DFT results

At the PET-MAD-S 1.6 (machine-learned potential) level, BaMoW2Se3 [P21/m] shows a formation energy of -0.84 eV per atom.
At the DFT-LDA level, Au substituting for Rh in Sr₅RhAg₂ [P1̄] (1 in 4) shows a near-Fermi-level density of states (DOS, window half-width ≈ 0.4 eV) of 0.632 states/eV per atom.
At the r2SCAN meta-GGA level, the BaIrGeO₆ (112̄0) surface [P312] (5.1 Å film) (remark: not the ground state) shows an electron affinity χ of 5.20 eV.
At the HSE06 hybrid DFT level, the KNaCd₂Sb₂ (112̄0) surface [P3̄m1] (7.2 Å film) shows an ionisation energy of 4.15 eV.
According to r²SCAN50, Fe substituting for Ni in Ni₂SiO₄ (dinickel orthosilicate) [Fd3̄m] (1 in 8) has a calculated largest energy gap near the Fermi level of 7.764 eV, a calculated HOMO-LUMO energy gap ΔE_HL of 7.764 eV, a net spin magnetisation per cell of 18 μ_B and a highest spin magnetic moment among all atomic sites of 3.736 μ_B.
At the BEEF-vdW level, the (11-20) surface of LaPt2Ga [P63/mmc] (10.9 Å film) shows a work function Φ of 3.86 eV.
At the DFT (PBEsol) level, Pt₂NiAl₄ [R3̄m] shows a near-Fermi-level density of states (DOS, window half-width ≈ 0.2 eV) of 0.401 states/eV per atom, a Hill shear modulus of 38.57 GPa, an isotropic Young's modulus in the Voigt–Reuss–Hill (VRH) scheme of 107.3 GPa, a stiffness matrix element C11 of 251.6 GPa, a stiffness matrix element C12 of 140.5 GPa and a stiffness matrix element C13 of 108.3 GPa.
At the r2SCAN meta-GGA level, TiOBr [Pmmn] shows a near-Fermi-level density of states (DOS, window half-width ≈ 0.4 eV) of 0.497 states/eV per atom.
At the HSE06 hybrid DFT level, a neutral In-on-Sc antisite in Sc₃Ru₂In₃ [P31m] (24-atom cell, from the pure elements) (remark: doubtful: it includes the strain energy of another functional's geometry) shows a formation energy E_f of 1.28 eV.
According to BEEF-vdW, Zn substituting for Al (11-fold site) in Pt₂Al₃ [P3̄m1] (1 in 27) (remark: doubtful) has a substitution energy E_sub of 0.72 eV.
According to PBEsol+SOC, CrI₃ (chromic iodide) [P3̄1m] has a highest spin magnetic moment among all atomic sites of 3.004 μ_B and a maximum absolute local orbital moment of 0.081 μ_B. As measured, CrI3 (R-3) has an ordered moment of 3 μB (for Cr, 4 K, neutron powder diffraction).
At the r2SCAN meta-GGA level, the Hf₆CuAs₂ (101̄0) surface [P6̄2m] (19.0 Å film) shows a work function Φ of 3.86 eV.
According to r²SCAN+rVV10, Fe substituting for Ir in IrTe₆I₃ [R3̄c] (1 in 4) has a net spin magnetisation per cell of 1 μ_B and a highest spin magnetic moment among all atomic sites of 1.633 μ_B.
According to HSE06 hybrid DFT, the TaW₆ (100) surface [I4/mmm] (7.9 Å film) has a calculated E_g of 0.00 eV.
At the r2SCAN meta-GGA level, Ru substituting for Co in LaCoC2 [Amm2] (1 in 8) shows a substitution energy E_sub of 0.37 eV.
At the DFT (PBEsol) level, the NbRuCo (112̄0) surface [P6₃/mmc] (8.4 Å film) shows a surface energy γ of 2.74 J m-2.